Calculated properties

[r2SCAN+rVV10] C8H16HgN6S2 [C2/c]: effective mass of holes at 12° to the ab-plane normal = 6.2 m₀, mh* along b = 12 m₀, hole band mass in a direction inclined at 12° to [100] = 29 m₀
[r2SCAN+U+rVV10] In2VBr4 [Pbam]: mh* along b = 0.59 m₀, mh* (∥ c) = 0.77 m₀, hole effective mass along [100] = 0.98 m₀
[r2SCAN] IrAl3 [Cmcm]: Im ε_inter at ħω = 3 eV = 19, Im ε_inter at ħω = 5 eV = 13
[r2SCAN] LuCuSb2 [P4/nmm]: theoretical band gap with SOC = 0.00 eV
[GW (G₀W₀@r2SCAN)] V2O5 [Pnma]: theoretical Eg = 3.7 eV [experiment: V2O5 (orthorhombic Pmmn): optical gap 2.11 eV (powder, 300 K, UV-vis diffuse reflectance)]
[r2SCAN] Mg2WRh3 [P4/mmm]: electric field gradient (EFG) Vzz at magnesium nuclei = 0.01 ×10²¹ V/m², electric field gradient (EFG) Vzz at tungsten nuclei = 3.96 ×10²¹ V/m², EFG asymmetry parameter η at the W site = 0.00
[r2SCAN] Sc3Hf2TaN6 [C2/m]: mean atomic volume = 11 Å³ per atom
[r2SCAN] ZrCuGaAl [Pmmm]: electric field gradient (EFG) Vzz at aluminum nuclei = 2.80 ×10²¹ V/m², EFG asymmetry parameter η at the Al site = 0.41, Al quadrupolar coupling constant CQ (absolute value) = 9.92 MHz, maximum aluminum nuclear quadrupole resonance (NQR) frequency = 2.88 MHz
[r2SCAN] WMo2Cr [P4mm]: Im ε_inter at ħω = 3 eV = 23, Im ε_inter at ħω = 5 eV = 19
[r2SCAN+rVV10] AgAlCl5 [C2/c]: heat of formation = -1.3 eV/atom
[r2SCAN] Ti3Pt3Al2 [P63/mcm]: Bader partial charge averaged over Ti sites = 1.41 e, Bader partial charge averaged over Pt sites = -2.65 e, Bader partial charge averaged over Al sites = 1.86 e
[r2SCAN] ScHf2Al9 [P4/mmm]: ratio of absorption cross-section to particle volume for a small sphere suspended in water at wavelengths of 400 to 700 nm = 13 μm²/μm³, ratio of absorption cross-section to particle volume for a small sphere suspended in water at wavelengths of 700 to 1350 nm = 6.4 μm²/μm³